crystal; symmetry; system; theory; remark; result; experiment
Zn₂SnBr₆; -; isolated sheet; PBE+D3(BJ); -; ionization potential (IP) 6.53 eV; -
Cs₂Cu₂TiSe₄; #132; -2% biaxial strain parallel to (001); PET-MAD-S 1.6 (machine-learned potential); -; "E_strain 3.854 meV per atom; mean biaxial stress (tension positive) -1.129 GPa"; -
ordered In₀.₅Sc₀.₅N; #33; -; GGA-PBE; -; formation energy per atom -0.98 eV per atom; -
LaYO3; P3m1; -; GGA-PBE; -; "a-axis length 3.812 Å; lattice parameter c 6.047 Å; volumetric mass density 6.018 g cm⁻³; average nearest-neighbor distance 2.333 Å; distance from yttrium to the closest atom in its first coordination shell 2.232 Å; longest Y–X distance (X = first-shell neighbor) 2.244 Å"; -
ordered SrHf₀.₅Zr₀.₅O₃; #83; -; TPSS; doubtful: it includes the strain energy of another functional's geometry; formation energy per atom -3.40 eV per atom; -
ordered Si₀.₅Ge₀.₅; #166; -; HSE03; -; calculated band gap E_g 0.86 eV; Si0.5Ge0.5 (alloy, amorphous): optical gap = 1.43 eV (film, hydrogenated a-Si,Ge:H, about 50 at.% Ge, magnetron sputtered, Tauc plot)
ordered Ga₀.₁₂₅Al₀.₈₇₅As₀.₅Sb₀.₅; #8; (100) plane strained biaxially by +3%, remaining dimensions unchanged; MS2; -; calculated min. direct gap 0.667 eV; -
hcp Cu; -; -; GGA-PBE; -; mean atomic volume 12.0 A^3/atom; Cu (Fm-3m): volume = 11.60 Å³/atom (diffraction)
PtCu3; Pm-3m; -; WC; -; mean atomic volume 12.5 A^3/atom; -
ordered AlP₀.₄As₀.₄Sb₀.₂; #119; -; GFN1-xTB (tight binding); without LO-TO splitting; highest phonon wavenumber at q = 0 (without LO–TO splitting) 425 1/cm; -
ordered In₀.₇₅Al₀.₂₅P₀.₅As₀.₅; #8; +1% biaxial strain parallel to (001); PET-OMat-S (machine-learned potential); -; "E_strain 1.637 meV per atom; mean biaxial stress (tension positive) 0.988 GPa"; -
TiGe₂O₆; #5; (001) plane strained biaxially by +2.25%, remaining dimensions unchanged; WC; -; calculated band gap E_g 3.81 eV; -
GeHfO₄; #216; -; GGA-PBEsol; -; "volumetric mass density 3.392 g cm⁻³; a-axis length 8.514 Å; average distance from the Hf site to its 4 nearest neighbors 1.933 Å"; -
IrPtSi2; Pmn21; -0.5% uniaxial strain along [100]; GGA-PBEsol; -; density of states N(E) averaged over approximately E_F ± 0.2 eV 0.134 states/eV per atom; -
La₂O₃; #60; -; MACE-MPA-0 (machine-learned potential); -; mean atomic volume 17.3 A^3/atom; La2O3 (Ia-3): volume = 18.62 Å³/atom (diffraction)
HfSiC₂; #186; -; PET-MAD-S 1.6+D3(BJ) (machine-learned potential); -; bulk modulus K 166 GPa; -
CrPdOSe; #8; +1.12% [010]/[100] shear strain; LDA; -; net magnetic moment μ 0.00 μB/atom; -
wurtzite MgO; -; -1% biaxial strain parallel to (10-10); HSE06@PBE; -; calculated min. direct gap 5.007 eV; unstrained MgO (rock-salt, Fm-3m): band gap = 7.8 eV (approximate)
HfZr3O8; P-42m; -; r2SCAN+D3(BJ); -; "lowest optical phonon frequency at Γ (imaginary shown as negative) 94.17 1/cm; average ε_∞ 5.001; directionally averaged long-wavelength refractive index 2.236; refractive index difference n_e − n_o -0.119"; -
ZrCoGe₂Si₂; #160; -; MACE-MPA-0 (machine-learned potential); -; "elastic constant C44 84.04 GPa; ν_VRH 0.290; polycrystalline longitudinal elastic wave velocity v_l 5.702 km/s; transverse sound velocity v_t of the polycrystalline aggregate 3.102 km/s; Debye temperature Θ_D from the average sound velocity 404.8 K"; -
AgO; #131; +0.8% biaxial strain parallel to (001); GGA-PBEsol; -; strain component in the direction normal to (001) -0.825 %; -
Zn₇S₄Se₃; #160; R3m ordering, 29% unlike pairs; Stillinger-Weber (force field); -; mean atomic volume 21.1 A^3/atom; -
ordered Hf₀.₅Zr₀.₅O₂; #115; uniaxial [100] strain of +1%; GGA-PBE; -; "E_strain 0.725 meV per atom; uniaxial stress (tension positive) 2.102 GPa"; -
CsO; #225; at 1 GPa; r²SCAN; -; "density of states N(E) averaged over approximately E_F ± 0.2 eV 2.307 states/eV per atom; mean magnitude of the group velocity on the Fermi surface 2.241 10⁵ m/s"; -